Simulation summary

Q: What does PET-OMat-S (machine-learned potential) give for AgNa2AsS4 (Pmn21)?
A: The mean atomic volume is 25.6 Å³/atom.

Q: What does r2SCAN+D3(BJ) give for Hf3SSeTe4 (P3m1) (at 8 GPa)?
A: The mean atomic volume is 23.9 Å³/atom.

Task: estimate the MACE-MPA-0 (machine-learned potential) result for tetragonal U2Ni2In (#127).
Answer: mean atomic volume 18.5 Å³/atom

Task: estimate the HISS result for cubic LuPd3B (#221).
Answer: mean atomic volume 15.4 Å³/atom
Measurements on it find a volume of 13.68 Å³/atom (diffraction).